{"formula": "tetragonal Hg₂Cd₂MgSe₅", "sg": "I-4m2", "case": "-3.6% [110] uniaxial strain", "xc": "HSE06 hybrid DFT", "calculated band gap E_g [eV]": 0.85}
{"formula": "Ba4Zr3PbO12", "sg": "Im-3m", "case": "+1.6% uniaxial strain along [111]", "xc": "GGA-PBEsol", "remark": "without LO-TO splitting", "highest-frequency Γ mode without LO–TO splitting [cm-1]": 750}
{"formula": "monoclinic GaInAg₂GeO₆", "sg": "C2", "xc": "HSE06 hybrid DFT", "mass density [g/cm3]": 6.284, "mean nearest-neighbour distance [angstrom]": 1.973, "lattice parameter along the a axis [angstrom]": 5.255, "b-axis lattice constant [angstrom]": 9.139, "cell length c [angstrom]": 6.366, "conventional unit-cell parameter β [°]": 100.5}
{"formula": "monoclinic SnAgCuBaGe", "sg": "C2", "case": "lattice parameters set to BaAuAgSnGe values", "xc": "GGA-PBEsol", "calculated band gap E_g [eV]": 0.00}
{"formula": "hexagonal trimagnesium dinitride", "sg": "P6₃/mmc", "xc": "r²SCAN50", "calculated direct gap E_g,dir [eV]": 5.303, "measured": "Mg3N2 (Ia-3): band gap = 2.8 eV"}
{"formula": "tetragonal CdPbSe₂", "sg": "P4/nmm", "xc": "PET-MAD-S 1.6 (machine-learned potential)", "lowest ω_opt(Γ) (< 0 if imaginary) [cm-1]": -40.59}
{"formula": "tetragonal MgCs₂H₄", "sg": "I4/mmm", "case": "+0.8% [100] uniaxial strain", "xc": "HSE06 hybrid DFT", "calculated direct gap E_g,dir [eV]": 4.184, "strain-induced change in total energy [meV/atom]": 0.121, "σ (uniaxial, tension positive) [GPa]": 0.243}
{"formula": "tetragonal MgZn₂Rh₄Ti", "sg": "P4/mmm", "case": "lattice parameters set to TiRh₄Zn₂Al values", "xc": "PBEsol+DMFT", "max. long-lived d moment (PM state) [Bohr magnetons]": 0.030, "largest instantaneous d-shell magnetic moment [Bohr magnetons]": 1.534, "quasiparticle mass enhancement": 1.111}
{"formula": "tetragonal AlCuRuPt", "sg": "P4₂/mmc", "xc": "HISS", "remark": "doubtful", "volume [Å3/atom]": 13.3}
{"formula": "monoclinic Bi₂Ba₂O₂Se₃", "sg": "C2/m", "xc": "HLE16", "⟨ε_∞⟩": 7.052, "directionally averaged long-wavelength refractive index": 2.656}
{"formula": "Al2In2P3Sb", "sg": "Pmm2", "xc": "MGGAC", "average electron effective mass [mₑ]": 0.31}
{"formula": "orthorhombic BaSeBr", "sg": "Immm", "xc": "r2SCAN meta-GGA", "first-shell Se bond distance (max.) [angstrom]": 2.403}
{"formula": "tetragonal AgCu₃Cl₄", "sg": "I-42m", "case": "(001) plane strained biaxially by +1.6%", "xc": "HSEsol", "volume [Å3/atom]": 20.7}
{"formula": "tetragonal Pt₂NbMg", "sg": "P4/mmm", "xc": "r2SCAN meta-GGA", "lowest ω_opt(Γ) (< 0 if imaginary) [cm-1]": 89.91}
{"formula": "monoclinic YAcRb₂Te₃S", "sg": "Pm", "xc": "DD-RSH-CAM", "calculated band gap E_g [eV]": 2.80}
{"formula": "rhombohedral Zr₃S₃Se₂Te", "sg": "R3", "xc": "rVV10", "volume [Å3/atom]": 25.7}
{"formula": "monoclinic Ir₁₀CrTa", "sg": "C2/m", "xc": "GGA-PBEsol", "DOS within ~0.4 eV of E_F [states/eV per atom]": 0.772, "spin polarization around the Fermi energy [%]": 9.63, "G_VRH [GPa]": 226.2, "Hill Young's modulus E_H [GPa]": 560.9, "largest on-site spin moment [Bohr magnetons]": 1.059, "ν_H": 0.240}
{"formula": "Zr2Au3In2", "sg": "R-3m", "xc": "SevenNet-l3i5 (machine-learned potential)", "remark": "doubtful: it relaxed to a cell whose proportions differ from the given one's by over 8%; without LO-TO splitting", "highest-frequency Γ mode without LO–TO splitting [cm-1]": 159}
{"formula": "ZnTi₃C₂ MAX phase", "xc": "r2SCAN meta-GGA", "DOS within ~0.4 eV of E_F [states/eV per atom]": 0.445}
{"formula": "Ta2Ge", "sg": "I4/mcm", "xc": "r2SCAN meta-GGA", "mass density [g/cm3]": 14.35, "mean nearest-neighbour distance [angstrom]": 2.653, "lattice parameter along the a axis [angstrom]": 6.194, "cell length c [angstrom]": 5.243, "mean distance between the germanium site and the 10 closest atoms [angstrom]": 2.659}
{"formula": "orthorhombic IrAsTe", "sg": "Pmn2₁", "xc": "GGA-PBEsol", "lowest ω_opt(Γ) (< 0 if imaginary) [cm-1]": 95.56}
{"formula": "rhombohedral MoCr₃Nb₂", "sg": "R-3m", "case": "(0001) plane strained biaxially by +1%", "xc": "GGA-PBEsol", "remark": "without LO-TO splitting", "highest-frequency Γ mode without LO–TO splitting [cm-1]": 399}
{"formula": "tetragonal V₃B₂", "sg": "P4/mbm", "xc": "GGA-PBEsol", "heat of formation [eV/atom]": -0.78, "measured": "formation enthalpy = -303.76 kJ/mol (298 K)"}
{"formula": "Ge2Si3C2", "sg": "R3m", "xc": "r2SCAN meta-GGA", "heat of formation [eV/atom]": 0.39}